{"formula": "CaFeO3", "sg": "Im-3", "experiment": "CaFeO3 (Pnma): ordered moment 3.5 μB (for Fe, the larger of two Fe moments, in a spiral model, at 15 K, by neutron diffraction, on a powder)", "xc": "DFT-PBEsol", "maximum on-site magnetic moment [μB]": 2.44, "magnetization [T]": 0.73, "spin polarization ratio at the Fermi energy (absolute value) [%]": 24, "E(lowest non-FM order) − E(FM) [meV per magnetic atom]": 18}
{"formula": "YTi6Cl16", "sg": "P-3m1", "xc": "r2SCAN+rVV10", "remark": "the magnetic order is undecided", "maximum on-site magnetic moment [μB]": 0.73, "magnetization [T]": 0.02, "spin polarization ratio at the Fermi energy (absolute value) [%]": 100, "E(lowest non-FM order) − E(FM) [meV per magnetic atom]": -11}
{"formula": "AlCoMnPt", "sg": "F-43m, #216", "xc": "DFT-r2SCAN", "maximum on-site magnetic moment [μB]": 3.58, "magnetization [T]": 1.10, "spin polarization ratio at the Fermi energy (absolute value) [%]": 74, "E(lowest non-FM order) − E(FM) [meV per magnetic atom]": 186}
{"formula": "2H-CsF3Ni", "experiment": "ordered moment 2.26 μB (for Ni, neutron diffraction); CsF3Ni (phase not stated): saturation moment per atom 0.12 μB (4.2 K, not the form ordering near 2.7 K)", "xc": "r2SCAN+U", "remark": "the magnetic order is undecided", "maximum on-site magnetic moment [μB]": 1.73, "magnetization [T]": 0.27, "E(lowest non-FM order) − E(FM) [meV per magnetic atom]": 0.0}